beryllium dicarbide (P42/mnm, no. 136) / DD-PBE0 / calculated E_g: 2.7 eV
InAl3NSb3 (R3m, no. 160) / hybrid DFT (HSE06) / calculated E_g: 0.0 eV
zirconium disulphide (R-3m, no. 166), +1.5% biaxial strain in the (0001) plane / r2SCAN0 / calculated E_g: 2.5 eV; vs observed: unstrained ZrS2 (P-3m1): band gap = 1.78 eV (single crystal, optical absorption)
Hg3ZnS2Te2 (Pmm2, no. 25), +2.4% biaxial strain in the (001) plane / DFT (LDA) / calculated E_g: 0.0 eV